DFT results

Q: What does AM05 give for NaMgAs (space group F-43m)?
A: The cell volume per atom is 23.0 Å³/atom.
Experiment gives NaMgAs (P4/nmm) a volume of 23.26 Å³/atom (diffraction).